{"compound": "CdCl2", "space_group": "R-3m", "experimental value": "volume = 24.94 Å³/atom (diffraction)", "method": "r2SCAN+D3(BJ)-ATM", "average volume per atom [A^3/atom]": 25}